crystal; symmetry; case; theory; remark; result; observed
BaSrHf2O6; Imm2; -; HSE06 hybrid DFT; without LO-TO splitting; highest Γ-point phonon frequency 821 cm-1; -
Mg2Pb3; R-3m, no. 166; -; DFT (PBEsol); -; "C11 54.05 GPa; C12 39.63 GPa; C13 36.48 GPa; C33 57.21 GPa; C44 -3.97 GPa"; -
GeMoSi; P3_212, no. 153; ε_biax = +1.5% in the (0001) plane; r2SCAN+D3(BJ)-ATM; -; "energy difference ΔE with respect to the unstrained lattice 7.244 meV/atom; mean in-plane stress (negative in compression) 5.351 GPa"; -
Pb2Zr; P2_1/m, no. 11; -; OFR2; -; electronic DOS in a window of about ±0.4 eV centered on the Fermi energy 0.410 states/eV per atom; -
Al3Ni2Ru; P4/mmm, no. 123; -; AM05; -; electronic DOS in a window of about ±0.2 eV centered on the Fermi energy 0.379 states/eV per atom; -
B2GeMgN4; I-42m, no. 121; uniaxial strain ∥ [100]: +1.2%; DFT (PBEsol); without LO-TO splitting; highest Γ-point phonon frequency 918 cm-1; -
SrCa3Mg2Se6; C2; -; AM05; -; ΔEf -1.7 eV/atom; -
ordered Sc2Te1.75S1.25; C2, no. 5; with the lattice vectors of Sc8Se7S5; BEEF-vdW; -; electronic DOS in a window of about ±0.4 eV centered on the Fermi energy 0.118 states/eV per atom; -
ordered Ga0.8Al0.2P0.2As0.8; R3m, no. 160; ε_biax = -1.5% in the (0001) plane; r2SCAN meta-GGA; without LO-TO splitting; highest Γ-point phonon frequency 441 cm-1; -
NbNi2Zr2; Immm, no. 71; -; HSE06 hybrid DFT; -; electronic DOS in a window of about ±0.2 eV centered on the Fermi energy 0.856 states/eV per atom; -
GaNTi2; R3m, no. 160; -; DFT-LDA; -; calculated VBM–CBM gap 0.0 eV; -
ordered Mg0.25Cd0.75O; P-43m, no. 215; -; HSE06 hybrid DFT; -; calculated minimum direct band gap 1.846 eV; -
ordered AlW0.5Mo0.5; P4mm, no. 99; -; HSE06 hybrid DFT; -; lowest Γ-point phonon frequency excluding acoustic modes (imaginary reported as negative) 180.2 cm-1; -
NbO4Sc; C2/m, no. 12; ε_biax = +1.6% in the (001) plane; DFT-LDA; -; calculated VBM–CBM gap 3.2 eV; NbO4Sc (P2/c): optical gap = 4.8 eV (from a fit with excitons, not a Tauc plot, at room temperature, by diffuse reflectance, on a powder)
AsNi6Si; P4/mmm, no. 123; with the lattice vectors of Ni6SiSb; DFT (PBEsol); doubtful: the average over energy may be far from the value at the Fermi level itself, and can even change the other way; electronic DOS in a window of about ±0.2 eV centered on the Fermi energy 0.675 states/eV per atom; -
GeMgSe2; P6_3mc, no. 186; -; MVS; -; harmonic mean of the directional hole effective masses 0.813 m_0; -
Hf2Zr2Se5Te3; Pm; -; HSE06+D3(BJ); -; calculated VBM–CBM gap 0.0 eV; -
RhNiCu2; Pmm2; -; DFT (PBEsol); -; "electronic DOS in a window of about ±0.2 eV centered on the Fermi energy 1.233 states/eV per atom; mean Fermi speed 2.232 10⁵ m/s; spin polarisation in the vicinity of the Fermi level -20.57 %; Voigt–Reuss–Hill shear modulus 74.87 GPa; E_Hill 199.5 GPa; maximum local spin moment 0.381 μ_B"; -
Ag2AsF5O; Imm2, no. 44; -; r2SCAN meta-GGA; without LO-TO splitting; highest Γ-point phonon frequency 813 cm-1; -
BaSrCaF6; Imm2; -; r2SCAN+D3(BJ)-ATM; -; atomic volume 16 Å^3/atom; -
polar orthorhombic HfO2; Pca2_1, no. 29; under an applied pressure of 2.5 GPa; DFT (PBEsol); -; calculated minimum direct band gap 4.575 eV; HfO2 (monoclinic, P21/c) at ambient pressure: smallest direct gap = 5.61 eV (powder, 300 K, diffuse reflectance)
CeOsSi3; I4mm, no. 107; -; DFT (PBEsol); without LO-TO splitting; highest Γ-point phonon frequency 423 cm-1; -
bulk Janus 3R-MoSSe; -; ε_biax = +0.75% in the (0001) plane; PET-OMat-S+D3(BJ) (machine-learned potential); -; "energy difference ΔE with respect to the unstrained lattice 1.372 meV/atom; mean in-plane stress (negative in compression) 1.643 GPa"; -
Nb5In3; Cmmm; -; HSE06 hybrid DFT; -; lowest Γ-point phonon frequency excluding acoustic modes (imaginary reported as negative) 111.1 cm-1; -
CdN2Ti; R-3m, no. 166; -; DFT-LDA; -; atomic volume 11 Å^3/atom; -
ordered In0.2Al0.8As0.4Sb0.6; Cm, no. 8; -; DFT-LDA; doubtful: it includes the strain energy of another functional's geometry; ΔEf -0.2 eV/atom; -
ordered GeS0.2Se0.2Te0.6; Cm, no. 8; ε_biax = +1% in the (001) plane; DFT-LDA; -; atomic volume 24 Å^3/atom; -
NbNi3; Pm-3m; -; HSE06 hybrid DFT; -; magnetization M 0.3 Bohr magnetons per atom; -
H2IRb; Pmmn, no. 59; -; rVV10; -; atomic volume 27 Å^3/atom; -
ordered YAgSe1.5S0.5; Cm, no. 8; under an applied pressure of 2 GPa; r2SCAN meta-GGA; without LO-TO splitting; highest Γ-point phonon frequency 289 cm-1; -
Ba3HfO9Sn2; P-3m1, no. 164; -; LDA+U; -; "average ε∞ 4.617; static refractive index n(0) averaged over directions 2.149; birefringence n∥ − n⊥ relative to the optic axis -0.002"; -
BaHfLa2O6; R3, no. 146; -; DFT (PBEsol); -; atomic volume 17 Å^3/atom; -